Simulation summary

AuO2F (space group C2221, no. 20)
functional: r²SCAN+D3(BJ)
remark: doubtful
lattice parameter along the a axis: 6.776 Å
length of lattice vector b: 7.618 Å

Fe3CoNi8 (space group C2/m, no. 12)
functional: MACE-MPA-0 (machine-learned potential)
K0: 206 GPa

TaW2Cu (space group Fm-3m, no. 225)
functional: PBEsol
mean Fermi velocity ⟨vF⟩: 2.472 10⁵ m/s
elastic constant C11: 231.7 GPa
elastic constant C12: 246.6 GPa
elastic constant C44: 103.5 GPa

TlSbF8 (space group Amm2, no. 38)
functional: DSH
theoretical lowest direct bandgap: 6.234 eV
median optical transition energy E_med: 15.97 eV

CdHg2S2Se (space group Cmc21)
functional: SOGGA11
atomic volume: 29.7 Å³/atom

Ti3Ir (space group Fm-3m, no. 225)
functional: LDA
remark: not the ground state
total magnetic moment per atom: 0.00 μB per atom

SiGe2C (space group P3m1, no. 156)
functional: HSE06
mean density of states in a window of roughly ±0.2 eV centred on EF: 0.162 states/eV per atom

Ba2Li6In (space group P-3m1, no. 164), uniaxial strain ε = +3% along [0001]
functional: r²SCAN
lattice parameter along the a axis: 6.404 Å
lattice parameter c: 7.533 Å
density ρ: 2.676 g/cm3
longest Li–neighbour distance in the first coordination sphere: 3.979 Å

V2Al (space group I4/mmm, no. 139)
functional: HSE06
theoretical bandgap: 0.00 eV

Na2AuCuSe2 (space group C2/m, no. 12)
functional: SG4
formation energy from the elements: -0.47 eV per atom

TaMnPt6 (space group P4/mmm, no. 123)
functional: HSE06
remark: doubtful: it includes the strain energy of another functional's geometry
formation energy from the elements: -0.81 eV per atom

LiH2I (space group P21/m), +1.5% biaxial strain in the (001) plane, other dimensions held
functional: rev-vdW-DF2
theoretical bandgap: 4.76 eV

Heusler MnCo2Ge, -1% (111) biaxial strain
functional: HSE06
theoretical bandgap: 0.00 eV
measured: unstrained MnCo2Ge (L21 Heusler, Fm-3m): band gap = 0 eV (metallic, no gap)

Nb4ZrC4 (space group I4/m, no. 87), at the lattice parameters of Hf4ZrC4
functional: r²SCAN
mean density of states in a window of roughly ±0.2 eV centred on EF: 0.436 states/eV per atom

Ti5Mo4Co (space group P4/mmm, no. 123)
functional: PBEsol
total magnetic moment per atom: 0.03 μB per atom

C8H32B6CrO2 (space group P21/c, no. 14)
functional: HSE06
remark: not the ground state; doubtful: the run may have ended in a false, metastable or unconverged electronic or spin state
theoretical bandgap: 3.34 eV